Calculated properties

Formula, Theory, Volume [Å3/atom], measured
zinc-blende GaP, revPBE, 21.7, volume = 20.24 Å³/atom (diffraction)